Computed values

| crystal | symmetry | system | functional | result | experiment |
|---|---|---|---|---|---|
| half-Heusler LiBeAs | - | - | hybrid DFT (HSE06) | calculated band gap 2.41 eV | - |
| Ba₄Fe₃O₉ | Cm | - | DFT (r2SCAN) | magnetic moment 0.25 μB per atom | - |
| KMoOCl₄ | P4 | - | r²SCAN+U+rVV10 | largest atomic moment 0.41 μB; magnetisation 0.00 T; lead of parallel spins over the best other order -1 meV per magnetic atom | - |
| KBiPd₂O₄ | P4/mmm | - | r²SCAN+rVV10 | magnetic moment 0.00 μB per atom | - |
| MgPtTe₂Br₂ | P3m1 | - | TASK | calculated excess of the least direct gap over the band gap in TASK 0.65 eV | - |
| K₂TiReO₆ | Fm-3m | - | DFT-PBE | bulk modulus 169 GPa | - |
| TiO₂-II | - | spin-restricted | r²SCAN+U | volume 10.3 Å³ per atom | TiO2 (P42/mnm): volume = 10.40 Å³/atom (diffraction) |
| MnGeO₃ ilmenite | - | - | r²SCAN+U+rVV10 | largest atomic moment 4.15 μB; magnetisation 0.00 T; lead of parallel spins over the best other order -43 meV per magnetic atom | ordered moment = 4.6 μB (for Mn, at 4.2 K, by neutron diffraction, on a powder) |
| NaCu₂GeTe₄ | I-42m | - | DFT (r2SCAN) | magnetic moment 0.00 μB per atom | - |
| anti-K2NiF4-type Ba₄As₂O | - | - | DFT-PBE | volume 33.4 Å³ per atom | - |
| PdF2-type CoF₂ | - | start: HSE06 | spin-polarised G₀W₀@HSE06 | margin from the conduction edge up to the lowest empty d level by G0W0 from HSE06 0.00 eV | - |
| Ti₃O | P-31c | - | DFT (r2SCAN) | volume 13.5 Å³ per atom | volume = 13.72 Å³/atom (diffraction) |
| RbMn2PTe | I4mm | - | DFT-PBEsol | lead of the best altermagnetic order over the best other 6.2 meV per magnetic atom; mean altermagnetic splitting 0.285 eV; largest altermagnetic splitting 0.80 eV | - |
| Lu₂NiGe₃ | P6/mmm | compare: mixture | RPBE against the same mixture | energy in RPBE above the mixture of its competing phases 52 meV per atom | - |
| vacancy-ordered double perovskite Cs₂TeI₆ | - | - | HSE06 with spin-orbit coupling | band gap with spin-orbit coupling in HSE06 1.73 eV; spin splitting at the valence edge in HSE06 0.000 meV; Rashba coefficient of the valence edge in HSE06 0.00 eV Å; spin splitting at the conduction edge in HSE06 0.000 meV; Rashba coefficient of the conduction edge in HSE06 0.00 eV Å; valley splitting of the valence edge in HSE06 0.000 meV | optical gap = 1.59 eV (UV-vis reflectance) |
| Y₂Co₃ | Immm | - | DFT-PBE | volume 17.7 Å³ per atom | - |
| SrTeO3 | P21/c | - | hybrid DFT (HSE06) | calculated least direct gap 5.11 eV | - |
| ThTiO₄ | I4₁/amd | - | G₀W₀@r²SCAN | calculated excess of the least direct gap over the band gap by G0W0, before the exciton 0.24 eV | - |
| ThCu₂Sn₂ | P4/nmm | - | DFT (r2SCAN) | formation energy -0.37 eV per atom | - |
| Pb(OH)I | Pnma | - | DFT-PBE | density 6.38 g/cm³; energy above competing phases -3 meV/atom; cohesive energy 3.36 eV/atom | density = 6.827 g/cm³ (iodolaurionite, single crystal, 288 K, specific gravity) |
| PbHgF₆ | R-3 | - | r²SCAN+rVV10 | density 7.09 g/cm³; energy above competing phases 9 meV/atom; cohesive energy 3.07 eV/atom | - |
| Zr₇Zn₂Te₂ | C2/m | - | DFT (r2SCAN) | magnetic moment 0.00 μB per atom | - |
| CaBeO2 | Pna21 | - | DD-r²SCANH | calculated band gap 7.59 eV | - |
| La₂PBr₂ | R-3m | - | r²SCAN+rVV10 | volume 31.4 Å³ per atom | - |
| LaCuSe₂ | P2₁/c | - | r²SCAN+D4 | volume 23.1 Å³ per atom | volume = 23.06 Å³/atom (diffraction) |
| PaN₂ | P1 | - | DFT (r2SCAN) | magnetic moment 0.00 μB per atom | - |
| Ge | P3m1 | - | DFT (r2SCAN) | magnetic moment 0.00 μB per atom | - |
| MnTi(BO3)2 | R-3 | - | r²SCAN+U | calculated least direct gap 2.37 eV | - |
| TiVMo2O6 | R3 | - | DFT (r2SCAN) | density 5.94 g/cm³; energy above competing phases 99 meV/atom; cohesive energy 6.12 eV/atom | - |
| Ni₂Co₂O₅ | C2/m | - | r²SCAN+U | formation energy -1.14 eV per atom | - |
| EuSO₄ | Cmcm | - | DFT-PBE | density 4.21 g/cm³; energy above competing phases 37 meV/atom; cohesive energy 5.02 eV/atom | EuSO4 (BaSO4 type, Pnma): density = 5.409 g/cm³ (X-ray diffraction) |
| Cs₃Au₂N₃ | C2/m | - | DFT (r2SCAN) | magnetic moment 0.00 μB per atom | - |